Simulation summary

[PBEsol] (110) GeSi3 surface (Pmma, #51), d_slab = 6.9 Å, hydrogen termination: CBM depth below vacuum = 3.64 eV
[PBE+D3(BJ)] ε-InSe, two-dimensional crystal, N = 2 layers: CBM depth below vacuum = 4.56 eV [measured: InSe (layered, R3m): electron affinity 4.45 eV (few layers)]
[PBEsol] ZrS2 (P21/c), (001) surface, 9.3 Å film: CBM depth below vacuum = 4.35 eV
[PBE] HfZrO4 (P21), (001) surface, 5.2 Å film: CBM depth below vacuum = 1.12 eV
[vdW-DF-cx] MoSeTe (P-3m1, #164), two-dimensional crystal, layer count 1 (remark: doubtful): CBM depth below vacuum = 4.26 eV
[HSE06@PBE] CdZnO2, (11-20) film, about 8 Å thick (on the ordered crystal's own axes), with Sn for the outermost Cd: CBM depth below vacuum = 3.98 eV
[PBE+D3(BJ)] SiS2 (P21/c), sheet, 2 layers: CBM depth below vacuum = 3.25 eV
[HSE06@PBE] (100) SrLaGaO4 surface (I4mm, #107), 9.6 Å thick layer: CBM depth below vacuum = 1.52 eV